Computed values

Q: What does r2SCAN+rVV10 give for ZrSbSe (space group Immm, No. 71)?
A: The volume is 23 Å³ per atom.

Q: What does r²SCAN give for Sc3GeS2 (space group Immm, No. 71)?
A: The volume is 19 Å³ per atom.

Q: What does r²SCAN give for In3CuSb2Te2 (space group P-4m2, No. 115)?
A: The volume is 33 Å³ per atom.

Task: estimate the r2SCAN+U result for V4O5 (space group I4/m).
Answer: volume 10 Å³ per atom

Q: What does r²SCAN give for Ni5Fe (space group C2/m, No. 12)?
A: The volume is 11 Å³ per atom.

Task: estimate the r2SCAN+U result for Mg6VO8 (space group Fm-3m).
Answer: volume 10 Å³ per atom

Q: What does r²SCAN give for Sr2GaGeN (space group P21/m)?
A: The volume is 23 Å³ per atom.

Q: What does r2SCANh give for MnTe (space group F-43m, No. 216)?
A: The volume is 32 Å³ per atom.
In experiments on MnTe (P63/mmc), the volume is 25.25 Å³/atom (diffraction).

Task: estimate the r²SCAN result for Ti3W (space group P21/m).
Answer: volume 17 Å³ per atom

Task: estimate the r2SCAN+U result for laihunite (Fe3Si2O8).
Answer: volume 11 Å³ per atom

Q: What does r²SCAN give for ZnCo2Si (space group P4/mmm, No. 123)?
A: The volume is 11 Å³ per atom.

Q: What does r2SCAN+U give for V4LiO10 (space group P1, No. 1)?
A: The volume is 14 Å³ per atom.

Q: What does r²SCAN give for RbGeH (space group P21/m)?
A: The volume is 25 Å³ per atom.

Q: What does PBEsol give for Al3NiZr2 (space group R-3m, No. 166)?
A: The volume is 16 Å³ per atom.

Q: What does r2SCANh give for LaAsTe (space group Pnma, No. 62)?
A: The volume is 29 Å³ per atom.
Measurements on it find a volume of 28.05 Å³/atom (153 K, diffraction).

Task: estimate the r²SCAN result for tetragonal KN3 (space group I4/mcm, No. 140).
Answer: volume 16 Å³ per atom
Measurements on it find a volume of 16.62 Å³/atom (diffraction).